DFT results

Bi7O5F11 in C2 by HSEsol → calculated Eg 5.29 eV [experimental value: band gap = 4.05 eV (UV-vis diffuse reflectance)]
zinc-blende InAs in F-43m, on the r2SCAN+rVV10 structure by PBEsol-1/2 → calculated Eg 0.79 eV [experimental value: band gap = 0.35 eV (cubic, 293 K)]